First-principles data

We ran r2SCAN meta-GGA on the (0 1 0) NaTa3N5 surface (Cmcm) and found that its oxygen adsorption energy calculated with the r²SCAN functional is -1.934 eV.
We ran HSE06, as a correction to r²SCAN+rVV10 on the (1 0 0) Li2SnTeO6 surface (Pnn2) and found that its HSE06 ionization potential is 9.17 eV and its HSE06 electron affinity of the most stable surface is 4.62 eV.
We ran r2SCAN meta-GGA on Ni2Os (Immm) and found that its magnetic moment per atom is 0.33 Bohr magnetons per atom.
When Heusler compound Ru2CrSi is calculated with r2SCAN meta-GGA, the ΔHf is -0.52 eV/atom.
When V9Fe3Ga4 (Pm) is calculated with r2SCAN meta-GGA, the volume is 13.0 Å^3/atom.
We ran GGA-PBEsol on the (001) surface of C54 TiSi2 (Fddd) and found that its work function Φ is 3.74 eV. In the lab, TiSi2 (Fddd) shows a work function of 3.95 eV.
We ran r2SCAN meta-GGA on Hf2C (R-3m) (no spin) and found that its volume is 16.3 Å^3/atom.
When Sc2O3 (R-3) (ion: Cu, by: interstitial, directions: 1) is calculated with a search for hops corrected in HSE06 (with a learned potential, which alone relaxed some or all structures), the copper interstitial migration energy along the most favorable pathway (HSE06) is 1.218 eV.
When Ba2Cu2Cd2S5 (C2/m) is calculated with r²SCAN+rVV10, the magnetic moment per atom is 0.00 Bohr magnetons per atom.
We ran r²SCAN+rVV10 on Ba2Ni3 (P-3m1) and found that its volume is 27.2 Å^3/atom.
We ran HSE06 hybrid DFT on Zn2FeSbO6 (R3) and found that its ΔHf is -1.53 eV/atom.
We ran r²SCAN+rVV10 on Li2SrI4 (C2/m) and found that its ΔHf is -1.59 eV/atom.
We ran r2SCAN meta-GGA on the (1 0 -1) Sr16CrSi7O32 surface (P1) and found that its surface energy σ is 0.95 J/m^2.
We ran r²SCANh on PbIn26N27 (F-43m) and found that its ΔHf is -0.05 eV/atom.
We ran r2SCAN meta-GGA on Zr6As2O (C2/m) and found that its mass per unit volume is 7.11 g/cm3, its formation energy with respect to competing phases is 38 meV/atom, its cohesive energy per atom is 6.07 eV/atom and its density of states at the Fermi energy is 0.54 per eV per atom.
We ran r²SCAN+rVV10 on the (110) surface of L12 Pd3Sn (Pm-3m) and found that its surface energy σ is 1.85 J/m^2.
When Cu8In4Al4SbTe15 (P1) is calculated with HSEsol, the volume is 28.0 Å^3/atom.
When the Cu_i defect in SrZn2O3 (Immm) is calculated with the study of a defect (r²SCAN, against HSE06's band edges), the defect formation energy E_f (EF at midgap, most favorable chemical potentials) is 1.74 eV and the interstitial E_f at EF = Eg/2 (elemental chemical potential) is 1.74 eV.
We ran r²SCAN+rVV10 on SnSbTe3 (R3m) and found that its volume is 32.1 Å^3/atom.
When TeSe (P1) is calculated with r²SCAN+rVV10, the magnetic moment per atom is 0.00 Bohr magnetons per atom.
We ran r2SCAN meta-GGA on ZrCu (P21/m) and found that its calculated energy gap is 0.00 eV.
When CaO (F-43m) is calculated with HSE06 hybrid DFT, the calculated energy gap is 4.73 eV. Experiment gives CaO (Fm-3m) a band gap of 7.0 eV.
When the (1 1 0) YBO3 surface (Cmcm) is calculated with r2SCAN meta-GGA, the ionization energy is 6.37 eV.
We ran r2SCAN meta-GGA on Tl2ZrTe3 (P21/m) and found that its volume is 34.3 Å^3/atom.